DFT results

1. zirconium dioxide (space group P4₂/nmc): LDA (remark: doubtful: it includes the strain energy of another functional's geometry) formation energy from the elements -3.81 eV per atom [experimental value: ZrO2 (baddeleyite, P21/c): formation enthalpy -1097.5 kJ/mol (298.15 K)]
2. EuMnSi (space group Pnma): PBE+U net spin moment 1.43 μ_B/atom
3. MnCoNi₆ (space group P4/mmm), uniaxial [001] strain of +3%: PET-OMat-S (machine-learned potential) total energy per atom referenced to zero strain 4.716 meV/atom, σ (uniaxial, tension positive) 4.729 GPa
4. AuCu3-type LuPd₃: PBEsol atomic volume 16.1 Å³/atom [experimental value: volume 16.35 Å³/atom (diffraction)]
5. Cd₂SSe (space group P4̄m2): LDA harmonic mean of the directional hole effective masses 0.164 m_e
6. HfWTi₂O₈ (space group Imm2): r2SCAN formation energy from the elements -3.11 eV per atom
7. VAsI (space group P-6m2): rev-vdW-DF2 N(E) within ~0.2 eV of EF 0.699 states/eV per atom, spin polarisation in the vicinity of the Fermi level 82.85 %, maximum spin magnetic moment on a single atom 2.561 Bohr magnetons
8. Na₄MoWO₈ (space group F4̄3m), uniaxial [110] strain of -1.2%: MACE-MPA-0 (machine-learned potential) total energy per atom referenced to zero strain 0.469 meV/atom, σ (uniaxial, tension positive) -0.895 GPa
9. Sr₂HfSnO₆ (space group P4/mmm), pressure: 6 GPa: HSE06@PBE theoretical energy band gap 5.82 eV
10. NaMgHBr₂ (space group Pmmm), pressure: 1.5 GPa: HSE06@PBE theoretical smallest valence-to-conduction band gap at the same k-point 5.202 eV
11. Sc₂In₃AlN₆ (space group Amm2): PBE theoretical energy band gap 1.23 eV
12. TiFe₆Si₆ (space group P6/mmm): PET-OMat-S (machine-learned potential) atomic volume 12.0 Å³/atom
13. GaAl₂N₃ (space group Cm), +1% isotropic strain within the (001) plane: HSE06@PBE theoretical energy band gap 4.33 eV [experimental value: GaAl2N3 (alloy, P63mc): band gap 4.87 eV (film, optical transmittance and reflectance)]
14. MgZn₃S₄ (space group P3m1), at the lattice parameters of CdZn₃S₄: HSE06@PBE theoretical energy band gap 3.41 eV [experimental value: Zn0.75Mg0.25S (alloy, P63mc): band gap 3.95 eV (film, 300 K, optical transmission)]
15. SnSi3C4 (space group P-43m), -0.5% biaxial strain in the (111) plane: PBEsol (remark: without LO-TO splitting) maximum zone-center phonon frequency (no LO-TO splitting) 789 1/cm
16. Ga₄As₃Bi (space group Pmm2), +1.5% isotropic strain within the (001) plane: SevenNet-0 (machine-learned potential) atomic volume 26.1 Å³/atom